DFT results

Task: estimate the HSE06 result for NaRbTe (F-43m).
Answer: calculated band gap 2.65 eV

Task: estimate the PBEsol result for AgInGe₂O₆ (R3).
Answer: calculated band gap 0.00 eV

Q: What does PBEsol give for ordered Ta₀.₂₅Nb₀.₇₅Mo (Pmmm) ([010] axis strained uniaxially by +1.6%)?
A: The calculated band gap is 0.00 eV.

Q: What does r2SCAN give for GaInSSe (R3m) (remark: doubtful: the cell may not be fully relaxed)?
A: The calculated band gap is 0.00 eV.

Task: estimate the HSE06 result for ordered Mg₀.₅Cd₀.₅O (R-3m) ((0001) in-plane biaxial strain of +2%, no out-of-plane cell relaxation).
Answer: calculated band gap 2.70 eV

Task: estimate the optB86b-vdW result for Sc₃Pb (P6₃/mmc).
Answer: calculated band gap 0.00 eV

Q: What does HSE06 give for Na₂ZnSnSe₃S (Cm)?
A: The calculated band gap is 1.70 eV.

Q: What does PBE0 give for Ba₂CrSbO₆ (Fm-3m)?
A: The calculated band gap is 3.53 eV.

Q: What does LDA give for CuInSb (P3m1)?
A: The calculated band gap is 0.00 eV.

Task: estimate the revM11 result for Cd₂Sc₃InO₈ (R-3m) ((0001) in-plane biaxial strain of -3.6%, no out-of-plane cell relaxation).
Answer: calculated band gap 9.97 eV

Q: What does HSE06 give for CdSn₂As₂ (R-3m)?
A: The calculated band gap is 0.00 eV.

Q: What does LDA give for Cs₂PdBr₄ (cesium tetrabromopalladate(II)) (I4/mmm)?
A: The calculated band gap is 1.38 eV.

Task: estimate the HSE03 result for SrHg₂O₃ (Immm).
Answer: calculated band gap 0.00 eV

Q: What does optB88-vdW give for Ca₂BiBr (R-3m)?
A: The calculated band gap is 0.61 eV.

Task: estimate the RS-DDH result for BaSrCa₂Bi₂O (I4mm).
Answer: calculated band gap 1.21 eV

Q: What does r²SCAN-L give for alpha-titanium?
A: The calculated band gap is 0.00 eV.
Experimentally, it has a band gap of 0 eV (a metal, no gap).